Crystal & Space group & Method & V/N [A^3/atom] & lab value \\
\hline
Ga$_2$Al$_3$N$_5$ & I4/mmm & LAK & 8.8 & - \\
Zr$_6$In$_3$CAs$_2$ & Cm & PBEsol & 20.7 & - \\
Rb$_2$CaMgF$_6$ & Fm$\bar{3}$m & SevenNet-l3i5+D3(BJ) (machine-learned potential) & 15.6 & - \\
Ag3P11 & Cm & HSE06 & 20.7 & volume 20.31 Å³/atom (diffraction) \\
NbWB$_2$ & Pmc2$_1$ & SG4 & 10.7 & - \\
cubic Mn$_2$RuSn & F$\bar{4}$3m & PET-OMat-S (machine-learned potential) & 15.4 & - \\
MgZnO$_2$ & P4/mmm & rigid-ion Morse (force field) & 9.3 & - \\
BaMg$_3$S$_4$ & P6$_3$/mmc & BEEF-vdW & 21.1 & - \\